Computed values

## TiMnRhGe (space group F4̄3m)
DFT-r2SCAN results
mean atomic volume: 13.1 Å³/atom

## BaMgGa (space group P4/nmm)
DFT-r2SCAN results
mean atomic volume: 30.6 Å³/atom

## YMn₄Si₂ (space group Cmmm)
DFT-r2SCAN results
mean atomic volume: 15.6 Å³/atom

## ZrV₃Rh₆ (space group P2₁/m)
DFT-r2SCAN results
mean atomic volume: 14.3 Å³/atom

## Sr6MgMo3O14 (space group P1)
r²SCAN+U results
mean atomic volume: 13.5 Å³/atom

## MgAl2Si6O16 (space group P1)
DFT-r2SCAN results
mean atomic volume: 13.8 Å³/atom

## Ga₂SnSe₄ (space group Cccm)
r²SCAN+rVV10 results
mean atomic volume: 25.4 Å³/atom

## TiAgAl₂ (space group P4/mmm)
DFT-r2SCAN results
mean atomic volume: 15.9 Å³/atom

## V₃AuC₂ (space group P6₃/mmc)
DFT-r2SCAN results
mean atomic volume: 11.3 Å³/atom

## Pt3IrO8 (space group P63mc)
DFT-r2SCAN results
mean atomic volume: 12.0 Å³/atom

## NbMoPt4 (space group Pmmm)
DFT-r2SCAN results
mean atomic volume: 15.5 Å³/atom

## CaBi₂ (space group Cmcm)
r²SCAN+rVV10 results
mean atomic volume: 30.6 Å³/atom
lab value: volume 30.82 Å³/atom (diffraction)